When Na3CrF6 (P21/c) is measured, the volume is 12.39 Å³/atom (diffraction). With r2SCAN+U, we obtain for Na3CrF6 (space group P-31c) a cell volume per atom of 13.4 A^3/atom.
As measured, Na2WO4 (Fd-3m) has a volume of 13.59 Å³/atom (298 K, diffraction). Calculations on Na2WO4 (space group Fddd) with r2SCAN yield a cell volume per atom of 15.1 A^3/atom.
Calculations on BeWO4 (space group F-43m, No. 216) with r2SCAN yield a cell volume per atom of 19.9 A^3/atom.
Calculations on ZrSeS2 (space group Pnma) with r2SCAN yield a cell volume per atom of 22.5 A^3/atom.
Calculations on Ba2NbMoO6 (space group Fm-3m, No. 225) with r2SCAN yield a cell volume per atom of 13.7 A^3/atom.
Calculations on Sr2MnCrO6 (space group Cm, No. 8) with r2SCAN+U yield a cell volume per atom of 11.8 A^3/atom.
Calculations on K3CrSe4 (space group Fmm2, No. 42) with r2SCAN yield a cell volume per atom of 31.0 A^3/atom.
Experiment gives Na2C2O4 (P21/c) a volume of 11.71 Å³/atom (140 K, diffraction). Calculations on Na2C2O4 (space group Immm, No. 71) with PBE0 yield a cell volume per atom of 12.3 A^3/atom.
Calculations on Li3ZnF5 (space group I4_1, No. 80) (spin polarisation off) with r2SCAN+U yield a cell volume per atom of 9.8 A^3/atom.
When CrNbN (P4/nmm) is measured, the volume is 11.36 Å³/atom (diffraction). Calculations on Z-phase CrNbN with LDA yield a cell volume per atom of 10.7 A^3/atom.
Calculations on CoMoBr6 (space group P1, No. 1) with r2SCAN+U+rVV10 yield a cell volume per atom of 28.1 A^3/atom.
With r2SCAN, we obtain for CuSi4P3 (space group Pmm2, No. 25) a cell volume per atom of 18.4 A^3/atom.
With r2SCAN+rVV10, we obtain for LaPtAu (space group C2/m) a cell volume per atom of 22.5 A^3/atom.
With r2SCAN+rVV10, we obtain for Bi2O2S (space group Pnnm, No. 58) a cell volume per atom of 17.6 A^3/atom.
Calculations on AgTi3Te6 (space group P-31m) with r2SCAN+rVV10 yield a cell volume per atom of 26.7 A^3/atom.
With r2SCAN+rVV10, we obtain for CsZnSb2 (space group I4/mmm, No. 139) a cell volume per atom of 33.7 A^3/atom.
Calculations on Ba2ZnF6 (space group P-3m1) with PBE yield a cell volume per atom of 15.1 A^3/atom.
With HSE06, we obtain for TlAuI2 (space group I4/mcm, No. 140) a cell volume per atom of 40.3 A^3/atom.
Calculations on PaBeSi (space group P6_3/mmc, No. 194) with r2SCAN yield a cell volume per atom of 17.2 A^3/atom.
With r2SCAN, we obtain for CrOs4 (space group P6_3/mmc, No. 194) a cell volume per atom of 13.9 A^3/atom.
With r2SCANh, we obtain for Tl2BaHgF6 (space group R-3) a cell volume per atom of 20.6 A^3/atom.
Calculations on KCuMnF6 (space group C2/c) with r2SCAN yield a cell volume per atom of 15.1 A^3/atom.
Calculations on Ta5B3 (space group I4/mcm, No. 140) with PBE yield a cell volume per atom of 13.3 A^3/atom.
Experimentally, Co (Fm-3m) has a volume of 11.17 Å³/atom (diffraction). Calculations on ε-Co (space group P4_132, No. 213) with r2SCAN yield a cell volume per atom of 10.9 A^3/atom.
Calculations on La3Au3Bi4 (space group I-43d) with PBE yield a cell volume per atom of 28.5 A^3/atom.
With PBE, we obtain for HfNb2O7 (space group R-3m, No. 166) a cell volume per atom of 22.8 A^3/atom.
Calculations on Ti5InC4 (space group R-3m) with r2SCAN yield a cell volume per atom of 12.1 A^3/atom.
With r2SCAN+D4, we obtain for C2N4TeS (space group Pc) a cell volume per atom of 16.8 A^3/atom.
With r2SCAN+U, we obtain for Ba2NiReO6 (space group Fm-3m, No. 225) a cell volume per atom of 13.1 A^3/atom.
Calculations on Nb2NiC2 (space group I4/mmm, No. 139) with r2SCAN yield a cell volume per atom of 11.5 A^3/atom.
Experiment gives BaNi2V2O8 (R-3) a volume of 12.58 Å³/atom (diffraction). Calculations on BaNi2V2O8 (space group R-3, No. 148) with PBE yield a cell volume per atom of 13.1 A^3/atom.
With r2SCAN+rVV10, we obtain for Cs3Bi2Cl9 (space group R3m, No. 160) a cell volume per atom of 32.3 A^3/atom.